{"compound": "N6Nb5Ti", "space_group": "P-62m, No. 189", "method": "r²SCAN", "mass density [g cm⁻³]": 7.888, "nearest-neighbor distance averaged over all atoms [angstrom]": 2.188, "a-axis length [angstrom]": 5.135, "c lattice constant [angstrom]": 5.499, "average Ti-site bond length (6 nearest neighbors) [angstrom]": 2.183}
{"compound": "HfMoNiSi2", "space_group": "I-4m2, No. 119", "method": "r2SCAN+rVV10", "heat of formation [eV/atom]": -0.43}
{"compound": "F6Rb2Zn", "space_group": "Fm-3m, No. 225", "system": "lattice parameters set to Rb2HgF6 values", "method": "HSE06", "remark": "doubtful: the run may have ended in a false, metastable or unconverged electronic or spin state", "lowest ω_opt(Γ) (< 0 if imaginary) [cm-1]": -365.8}
{"compound": "Cu2HfP2", "space_group": "P-3m1, No. 164", "system": "under an applied pressure of 4 GPa", "method": "PET-MAD-S 1.6 (machine-learned potential)", "lowest ω_opt(Γ) (< 0 if imaginary) [cm-1]": 111.6}
{"compound": "ordered MgBr0.5I1.5", "space_group": "Pm, No. 6", "system": "[010] axis strained uniaxially by -1.5%", "method": "rVV10", "cell volume per atom [Å³/atom]": 32.8}
{"compound": "KAlSeTe", "space_group": "I212121", "system": "+2.4% uniaxial strain along [010]", "method": "LDA", "E(ε) − E(0) [meV/atom]": 2.320, "axial stress under uniaxial loading (tensile positive) [GPa]": 1.019}
{"compound": "AlMo5NbPt", "space_group": "Pmm2, No. 25", "method": "optB88-vdW", "cell volume per atom [Å³/atom]": 15.9}
{"compound": "GaPd2Pt", "space_group": "P4/mmm, No. 123", "method": "PET-MAD-S 1.6 (machine-learned potential)", "elastic constant C44 [GPa]": 81.23, "νH": 0.359, "polycrystalline longitudinal sound velocity [km s⁻¹]": 4.269, "polycrystalline shear wave velocity [km s⁻¹]": 2.004, "elastic Debye temperature θD [K]": 273.9}
{"compound": "CrSi2", "space_group": "Fddd", "method": "PBEsol+DMFT", "maximum dynamically screened moment of a d shell in the paramagnetic state [Bohr magnetons]": 0.083, "largest instantaneous d-shell moment m_inst [Bohr magnetons]": 1.824}
{"compound": "ordered AlP0.75As0.25", "space_group": "Amm2, No. 38", "method": "PET-MAD-S 1.6 (machine-learned potential)", "heat of formation [eV/atom]": -0.70}
{"compound": "Ge3Ga3Sb3SeS2", "space_group": "P31m", "system": "-2% uniaxial strain along [11-20]", "method": "MACE-MPA-0+D3(BJ) (machine-learned potential)", "lowest ω_opt(Γ) (< 0 if imaginary) [cm-1]": 30.16}
{"compound": "magnetite (Fe3O4)", "space_group": "Fd-3m, No. 227", "system": "[001] axis strained uniaxially by +1.5%", "method": "SevenNet-0 (machine-learned potential)", "cell volume per atom [Å³/atom]": 11.3, "measured": "unstrained Fe3O4 (Fd-3m): volume = 10.58 Å³/atom (293 K, diffraction)"}
{"compound": "In6O12W", "space_group": "R-3, No. 148", "system": "(0001) plane strained biaxially by -3%", "method": "PBEsol", "cell volume per atom [Å³/atom]": 11.9, "measured": "unstrained In6O12W (R-3): volume = 12.19 Å³/atom (diffraction)"}
{"compound": "InGa2AlAs4", "space_group": "I-42m", "method": "WC", "heat of formation [eV/atom]": -0.31}
{"compound": "ordered Cs0.5Rb1.5S", "space_group": "P-4m2, No. 115", "method": "PBEsol", "directional harmonic mean hole mass ⟨1/mh*⟩⁻¹ [m_0]": 2.079, "modulus of rigidity (Hill average) [GPa]": 7.29, "Young's modulus (Voigt–Reuss–Hill average) [GPa]": 19.14, "elastic constant C11 [GPa]": 26.41, "elastic constant C12 [GPa]": 14.28}
{"compound": "BiSbIn2O6", "space_group": "Pmn21", "method": "r²SCAN", "average electronic part of the relative permittivity": 5.537, "orientationally averaged refractive index in the long-wavelength limit": 2.353}
{"compound": "AuGeInO4", "space_group": "I-4, No. 82", "system": "lattice parameters set to AgInGeO4 values", "method": "MACE-MPA-0 (machine-learned potential)", "lowest ω_opt(Γ) (< 0 if imaginary) [cm-1]": -76.22}
{"compound": "ordered AlP0.8As0.2", "space_group": "Imm2, No. 44", "system": "under an applied pressure of 2 GPa", "method": "GFN1-xTB (tight binding)", "cell volume per atom [Å³/atom]": 20.9}
{"compound": "In5AlN3P3", "space_group": "P3m1", "system": "+5.4% shear strain between [0001] and [1-100]", "method": "MS-B86bl", "DOS near EF (about ±0.4 eV) [states/eV per atom]": 0.060, "E(ε) − E(0) [meV/atom]": 5.568, "shear component of the stress tensor [GPa]": 1.622}
{"compound": "Ge3SeTe2", "space_group": "P3m1", "system": "+1.2% biaxial strain in the (0001) plane", "method": "r²SCAN", "cell volume per atom [Å³/atom]": 26.7}
{"compound": "Pt3W", "space_group": "P63/mmc, No. 194", "method": "PBEsol", "DOS near EF (about ±0.2 eV) [states/eV per atom]": 0.586}
{"compound": "Al2Ga2La", "space_group": "I4/mmm, No. 139", "method": "PBEsol", "phonon-limited basal-plane resistivity at 300 K [micro-ohm cm]": 21.26, "e-ph resistivity at 300 K (I ∥ c) [micro-ohm cm]": 13.54, "electron-phonon coupling constant λ": 0.429, "electronic MFP λe (T = 300 K) [nm]": 7.661}
{"compound": "ZrV3", "space_group": "Fm-3m", "method": "OFR2", "heat of formation [eV/atom]": 0.21}
{"compound": "Cd2Sn2As2BiSb", "space_group": "C2", "system": "-1.2% uniaxial strain along [100]", "method": "PBEsol", "E(ε) − E(0) [meV/atom]": 0.585, "axial stress under uniaxial loading (tensile positive) [GPa]": -0.485}